Task: estimate the PBEsol result for Pb₃CdSe₃Te [#160].
Answer: calculated Eg^dir 1.276 eV

Q: What does r2SCAN give for Al₉Mo₂Ti [#69]?
A: The volume per atom is 15.0 Å3/atom.

Task: estimate the SevenNet-0 (machine-learned potential) result for Hf₂ScLuGe₈ [#8].
Answer: shear modulus (VRH average) 29.97 GPa, Hill Young's modulus EH 80.06 GPa, maximum phonon frequency at Γ (simulation cell) 207.8 cm-1, mixing enthalpy with respect to Amm2 ScHfGe₄ and Amm2 LuHfGe₄ 1.862 meV atom⁻¹, VRH Poisson's ratio 0.336 and longitudinal acoustic velocity (polycrystalline average) 3.777 km/s

When GaY (Cmcm) is measured, a = 4.302, b = 10.86, c = 4.073 Å (diffraction, on the paper's own axes).
Task: estimate the r2SCAN result for GaY [#63].
Answer: lattice parameter a 4.342 Å, cell parameter along the b axis 10.84 Å, length of lattice vector c 4.065 Å, mass per unit volume 5.508 g/cm³, average nearest-neighbor distance 2.827 Å and avg. distance from Ga to its 2 NNs 2.603 Å

Task: estimate the r2SCAN result for ZnZrMg [#129].
Answer: volume per atom 19.5 Å3/atom

Task: estimate the PBEsol result for Sr2CdSe2F2 [P-4m2].
Answer: C33 75.69 GPa, C44 31.41 GPa, VRH Poisson's ratio 0.281, longitudinal acoustic velocity (polycrystalline average) 4.168 km/s, vt (polycrystal) 2.299 km/s and Debye temperature (elastic) 273.6 K

Task: estimate the r²SCAN-L result for SbOCl₂Br [#12].
Answer: calculated energy band gap 1.08 eV

Task: estimate the PBEsol+DMFT result for 1T-niobium diselenide [#164].
Answer: largest screened d-shell local moment in the paramagnetic phase 0.157 μB, largest instantaneous d-electron local moment 1.714 μB and mass enhancement m*/m 1.133

Task: estimate the LDA result for NiV₂Si₂ [#127].
Answer: E_f -0.50 eV/atom

Task: estimate the WC result for tungsten digermanide [#139].
Answer: calculated energy band gap 0.00 eV

Task: estimate the HSE06 result for WTaCN [#31] (remark: doubtful: it includes the strain energy of another functional's geometry).
Answer: E_f -0.48 eV/atom

Task: estimate the PBEsol result for AlB₂N₃ [#115] (biaxially strained by +0.5% in the (001) plane).
Answer: strain energy 0.636 meV atom⁻¹ and average in-plane stress (σxx + σyy)/2 (tensile > 0) 3.083 GPa

Q: What does PET-MAD-S 1.6 (machine-learned potential) give for Cu₃RhMg₄ [#123]?
A: The E_f is -0.21 eV/atom.

Task: estimate the HLE17 result for InScYN₃ [#107].
Answer: orientationally averaged effective hole mass (harmonic average) 0.428 mₑ

Task: estimate the r2SCAN result for AuCaBa₂ [#123] (lattice fixed to that of Ba₂SrAu).
Answer: average DOS within approximately ±0.2 eV of the Fermi level 1.070 states/eV per atom, ⟨vF⟩ 3.357 10⁵ m/s, intraband plasma frequency ωp (isotropic average) 3.175 eV, basal-plane Drude plasma energy ħω_p 3.222 eV, intraband plasma energy for polarisation parallel to the c axis 3.077 eV and bulk resistivity × MFP, directional mean 20.34 10⁻¹⁶ Ω m²

Q: What does MACE-MPA-0 (machine-learned potential) give for BeCs₄P₂ [#166]?
A: The C44 is 3.69 GPa, the VRH Poisson's ratio is 0.380, the longitudinal acoustic velocity (polycrystalline average) is 2.347 km/s, the vt (polycrystal) is 1.032 km/s and the Debye temperature (elastic) is 101.2 K.